Calculated properties

Within LDA, Cd₄Hg₂SeTe₅ (space group P3m1) is found to have an atomic volume of 31.7 Å³ per atom.

Mo₃Nb₂Al (space group Cmmm) was studied in HSE06, where its atomic volume equals 16.0 Å³ per atom.

Experimentally, Tl3AsSe3 (R3m) has a volume of 28.50 Å³/atom (diffraction). Within LDA, thallium arsenic selenide (space group R3m) is found to have an atomic volume of 26.5 Å³ per atom.

Measurements on unstrained Ba2ZnWO6 (Fm-3m) find a volume of 13.37 Å³/atom (diffraction). Within r²SCAN, barium zinc tungstate (space group Fm3̄m) (+2.4% (110) biaxial strain) is found to have an atomic volume of 13.8 Å³ per atom.

SnSi₃ (space group P2/m) was studied in optPBE-vdW, where its atomic volume equals 24.1 Å³ per atom.

Within PET-OMat-S (machine-learned potential), Zn₃MgSe₄ (space group Pm) is found to have an atomic volume of 24.5 Å³ per atom.

Within vdW-DF-C09, Zr₃Ca₄O₁₀ (space group I4/mmm) is found to have an atomic volume of 13.9 Å³ per atom.

Experimentally, ZnS (F-43m) has a volume of 19.84 Å³/atom (diffraction). zinc-blende ZnS (space group F-43m) was studied in PBEsol+D3, where its atomic volume equals 18.7 Å³ per atom.

Measurements on SiSe2 (Ibam) find a volume of 28.25 Å³/atom (diffraction). silicon diselenide (space group I4̄2d) was studied in PET-MAD-S 1.6 (machine-learned potential), where its atomic volume equals 26.2 Å³ per atom.

InKS (space group Cmcm) was studied in HISS, where its atomic volume equals 29.4 Å³ per atom.

Within HSE12s, PdRb₂F₅ (space group P4/mmm) (at a pressure of 5 GPa) is found to have an atomic volume of 16.7 Å³ per atom.

Rh₂MoW (space group P4/mmm) was studied in LDA, where its atomic volume equals 14.1 Å³ per atom.

Bi₃GaHf₂ (space group P4̄m2) was studied in r²SCAN+rVV10, where its atomic volume equals 23.7 Å³ per atom.

AlGaAsSb (space group Pmc2₁) was studied in PBEsol, where its atomic volume equals 25.7 Å³ per atom.

Within MACE-MPA-0 (machine-learned potential), LuC3O6H3 (space group R3m) is found to have an atomic volume of 9.4 Å³ per atom.

Within HSE06, CoPd3Ni8 (space group C2/m) is found to have an atomic volume of 12.5 Å³ per atom.

Within r²SCAN, AuZr₂As₄ (space group P4̄m2) is found to have an atomic volume of 19.6 Å³ per atom.

Within PBEsol, K2BaSrI6 (space group R3) (-0.5% biaxial strain in the (0001) plane) is found to have an atomic volume of 48.4 Å³ per atom.

Within PET-OMat-S (machine-learned potential), Cd₂Ca₂SiGe (space group Imma) is found to have an atomic volume of 24.0 Å³ per atom.

WNb₂Si₆ (space group C222) was studied in PBEsol, where its atomic volume equals 14.0 Å³ per atom.

Within r²SCAN, Ca2SbF (space group Pmmn) is found to have an atomic volume of 25.3 Å³ per atom.

Within LDA, MgCaS₂ (space group Cmcm) is found to have an atomic volume of 21.1 Å³ per atom.

chalcopyrite cadmium germanium arsenide (at a pressure of 2 GPa) was studied in PBEsol, where its atomic volume equals 24.3 Å³ per atom.

Within SG4, Zn2SnSiN4 (space group Pm) is found to have an atomic volume of 12.0 Å³ per atom.

PbSnCs₂Sb₂ (space group Pm) was studied in HSEsol, where its atomic volume equals 40.6 Å³ per atom.

Within PBEsol, EuInAlGe2 (space group P3m1) is found to have an atomic volume of 23.0 Å³ per atom.

Within MACE-MPA-0 (machine-learned potential), Pt₅Mn (space group P4/mmm) (remark: not the ground state) is found to have an atomic volume of 15.4 Å³ per atom.

Within PBEsol, Hg₈S₅Te₃ (space group P3m1) is found to have an atomic volume of 28.6 Å³ per atom.

YAcRb₂Te₂S₂ (space group P2/m) was studied in PBEsol, where its atomic volume equals 34.7 Å³ per atom.

Sn₂PbSrO₆ (space group Imm2) was studied in PBEsol, where its atomic volume equals 13.4 Å³ per atom.

Within vdW-DF2, Sc₄AsSe₃ (space group Cmmm) (+1% (001) biaxial strain) is found to have an atomic volume of 22.6 Å³ per atom.

Within r²SCAN, PdMoTiHf (space group F4̄3m) is found to have an atomic volume of 16.6 Å³ per atom.